DFT results

PET-OMat-S (machine-learned potential) run on Ge₄BiSb₃Se₁₀ (space group No. 6) finished: ΔEf = -0.2 eV atom⁻¹
PBE+D3(BJ) run on InAl₄P₅(112̄0) surface (space group No. 160), 7.8 Å film (remark: doubtful: it includes the strain energy of another functional's geometry) finished: specific surface energy = 1.0 J m⁻²
PBE+D3 run on CaMgSi (calcium magnesium silicide) (space group No. 62), neutral V_Mg, 24-atom cell, from the pure elements (remark: doubtful: it includes the strain energy of another functional's geometry) finished: formation enthalpy = 2.0 eV
r2SCAN+rVV10 run on AgBP₂S₆ (space group No. 5) finished: ΔEf = -0.2 eV atom⁻¹
LDA run on antiperovskite Mn₃AlN finished: density of states within about 0.4 eV of the Fermi energy = 0.847 states/eV per atom, spin polarization near the Fermi level = -15.52 %, max. atomic spin moment ms = 0.891 Bohr magnetons
PBE run on GaAl₄As₄Sb(112̄0) surface (space group No. 160), 8.3 Å film finished: specific surface energy = 0.6 J m⁻²
PBEsol run on alpha-cristobalite SiO2 (space group P43212), (001) surface, 7.0 Å film finished: ionization energy = 8.1 eV; vs experiment: SiO2 (amorphous): ionisation energy = 9.4 eV
PBE+D3(BJ) run on Hf₂ZrS₆ (space group No. 164), neutral S_Zr, 36-atom cell, from the pure elements finished: formation enthalpy = 6.2 eV
r²SCAN run on Na₂Li₄CdCl₈ (space group No. 139) (remark: doubtful: it includes the strain energy of another functional's geometry) finished: mixing enthalpy with respect to Fm3̄m Na₆CdCl₈ and Fm3̄m Li₆CdCl₈ = 22.30 meV/atom
MACE-MPA-0 (machine-learned potential) run on Au₄Ag (space group No. 166) finished: Voigt–Reuss–Hill shear modulus = 21.86 GPa, Young's modulus (Voigt–Reuss–Hill average) = 61.89 GPa, elastic constant C11 = 158.2 GPa, elastic constant C12 = 108.2 GPa, elastic constant C13 = 100.5 GPa, elastic constant C33 = 164.8 GPa
SevenNet-0 (machine-learned potential) run on K₂SnO₃ (potassium stannate) (space group No. 62), neutral V_Sn, 24-atom cell, from the pure elements finished: formation enthalpy = 7.8 eV
rigid-ion Morse (force field) run on Sn₄SiGe₃O₁₆ (space group No. 71) finished: mean atomic volume = 10 Å³ per atom
r²SCAN run on Tl (thallium) (space group No. 194), (112̄0) face, 10.3 Å film finished: calculated bandgap = 0.0 eV; vs experiment: bulk Tl (P63/mmc): band gap = 0 eV (a metal, no gap)
TPSS run on BiGaTe₃ (space group No. 12) finished: density of states within about 0.4 eV of the Fermi energy = 0.474 states/eV per atom
LDA run on VGaO3 (space group R32) (remark: doubtful: it includes the strain energy of another functional's geometry) finished: ΔEf = -2.4 eV atom⁻¹
PBEsol run on ZrN (zirconium nitride), thin (101̄0)-oriented layer, about 8 Å thick finished: electron work function = 3.4 eV
PBE run on AuGaGeTe4 (space group I-4), neutral Te-on-Au antisite, 35-atom cell finished: mean outward NN displacement Δr around the defect = 0.290 Å, maximum displacement of a host atom from its unrelaxed position = 0.672 Å
PBEsol run on ScInAl₂O₆ (space group No. 146), Ga_Al (site 2 of 2), 1 in 8 finished: calculated largest spacing between adjacent energy levels near the Fermi level = 3.381 eV, calculated occupied-unoccupied gap = 3.381 eV
LDA run on MgCdZn2Si2O8 (space group C2) finished: me* = 0.35 m_0
PBE run on TaSiC₂ (space group No. 115), N_C, 1 in 16 finished: a = 3.207 Å, c lattice constant = 4.822 Å, average of the 4 shortest interatomic distances from the doping site = 2.003 Å, relative change in volume per atom = -0.888 %
HSE06 run on SnSiO₄ (space group No. 65), Bi_Sn, 1 in 4 (remark: doubtful: a missing or small moment may come from starting with too little spin, or none) finished: calculated largest spacing between adjacent energy levels near the Fermi level = 1.800 eV, calculated occupied-unoccupied gap = 0.000 eV, net spin magnetic moment per cell = 0.000 Bohr magnetons, max. atomic spin moment ms = 0.000 Bohr magnetons
PBEsol run on huebnerite manganese tungstate finished: mean atomic volume = 11 Å³ per atom; vs experiment: volume = 11.58 Å³/atom (diffraction)
r²SCAN run on SnGe3 (space group R3m), In substituting for Ge (next to 1 Ge and 3 Sn), 1 in 21 finished: ΔE_sub = 0.7 eV
PBE run on CaNiGeH(100) surface (space group No. 129), 5.9 Å film finished: electron work function = 3.2 eV